First-principles data

* SrClI (F-43m): GW (G0W0 from PBE) calculated band-gap energy 6.3 eV
* K₂GeBr₆ (#14): PBE+D3(BJ) (remark: doubtful) harmonic average of the effective mass of holes over crystal directions 1.533 m_e
* Co₄GaGe₃ (#26), at p = 6 GPa: PET-OMat-S (machine-learned potential) volume per atom 13 Å^3/atom
* CaMnO3 (Pnma): revPBE (remark: not the ground state) net spin moment 0.6 μB/atom
* HfMoN₂ (#187), -1.5% (0001) biaxial strain: PET-OMAD-S (machine-learned potential) strain energy per atom 9.602 meV per atom, average in-plane normal stress (+ tensile, − compressive) -8.613 GPa
* TaMoTe₄, ultrathin sheet: PBE+SOC vacuum work function 4.9 eV
* Mn₂Co₂N (#65), sheared by +4.5% between the [010] and [100] axes: GGA-PBEsol electronic DOS in a window of about ±0.2 eV centered on the Fermi energy 0.733 states/eV per atom, spin polarisation near the Fermi level 37.97 %, largest on-site spin moment 2.064 μ_B, strain energy per atom 5.939 meV per atom, shear stress τ 4.252 GPa
* zinc-blende InN: optB86b-vdW volume per atom 16 Å^3/atom; vs experimental value: InN (P63mc): volume = 15.39 Å³/atom (diffraction)
* AuIn₂Sb₂ (#164), at p = 1 GPa: GGA-PBE (remark: doubtful: the cells may differ in a second way, such as a distortion that only some of them made, so their differences needn't come from the stated change) lattice parameter a 3.345 Å, unit-cell parameter c 25.94 Å, ρ_calc 8.855 g cm⁻³, mean distance to the closest neighbouring atom 3.150 Å, volumetric strain -2.468 %
* ordered In₀.₅Sc₀.₅N (#160): GGA-PBE harmonic average of the effective mass of holes over crystal directions 0.931 m_e
* BaSrTi₂O₆ (#38), -1.5% uniaxial deformation along [001]: LDA conduction-band effective mass 0.59 m_e
* MgHfTiO₅ (#38), -1.2% uniaxial deformation along [001]: GGA-PBEsol maximum first-shell Hf–neighbour separation r_max 2.202 Å, avg. transverse strain ε_T 0.374 %
* cubic perovskite BaTiO₃: rSCAN harmonic average of the effective mass of holes over crystal directions 1.163 m_e
* GaAlN2 (Pm): GGA-PBE ΔE (vs. Pmn21 phase) -0.090 meV per atom
* NiCu (C2/m): GGA-PBE lattice parameter a 8.333 Å, b 2.516 Å, unit-cell parameter c 4.382 Å, ρ_calc 8.972 g cm⁻³, mean distance to the closest neighbouring atom 2.477 Å, β (conventional cell) 99.96 degrees
* SnGe₆Pb (#6): GGA-PBE ρ_calc 5.710 g cm⁻³, mean distance to the closest neighbouring atom 2.559 Å, lattice parameter a 7.401 Å, b 4.265 Å, unit-cell parameter c 7.443 Å, β (conventional cell) 109.5 degrees
* ReSTe (#187): PBE+D3(BJ) bulk elastic modulus 49 GPa
* Co₂NiAg (#25): MACE-MPA-0 (machine-learned potential) G_H 53.46 GPa, isotropic Young's modulus in the Voigt–Reuss–Hill (VRH) scheme 143.1 GPa, Hill-averaged Poisson ratio 0.338, longitudinal sound velocity v_l (polycrystalline) 4.873 km s⁻¹, transverse acoustic velocity v_T in polycrystalline form 2.409 km s⁻¹, θ_D from the mean sound velocity 344.0 K
* TaC (#187), in the unit cell of MoC: LDA electronic DOS in a window of about ±0.2 eV centered on the Fermi energy 0.648 states/eV per atom, avg. Fermi velocity v_F 4.497 10⁵ m/s
* ordered WSe₁.₅Te₀.₅, ultrathin sheet, in-plane ε_xx = ε_yy = +0.8%: HSE06 (remark: doubtful) VBM depth below vacuum 5.2 eV
* Ti₂GeO₆ (#21): LAK (remark: doubtful) conduction-band effective mass 1.44 m_e
* Y₂In₃N₅ (#139): GGA-PBE (remark: doubtful: the gap is so narrow that the bands may be inverted) harmonic average of the effective mass of holes over crystal directions 0.661 m_e
* zinc-blende SiC: non-SCC DFTB (tight binding) ΔE (vs. R3m phase) -5.89 meV per atom
* CuPt-ordered Ga2AsSb (R3m): GGA-PBE (remark: without LO-TO splitting) highest phonon wavenumber at q = 0 (without LO–TO splitting) 238 cm^-1